C8H10CdK2N2 (C2/c): theory against experiment

Volume: calculated: r2SCAN+rVV10 13.44 Å³/atom | expt.: 14.43 Å³/atom (170 K, diffraction)